Simulation summary

Formula	Symmetry	System	Functional	Cell volume per atom [Å3/atom]	experimental value
ScAlTa2O8	P2/m	-	DFT (r2SCAN)	11	-
YZnGa5	P4/mmm	-	hybrid DFT (HSE06)	19	-
BaIrSiO6	P312	-	DFT (r2SCAN)	14	-
rhombohedral RbCeS2	R-3m, no. 166	+1.2% strain applied along the [1-100] axis	MACE-MPA-0 (machine-learned potential)	30	unstrained RbCeS2 (R-3m): volume = 29.77 Å³/atom (293 K, diffraction)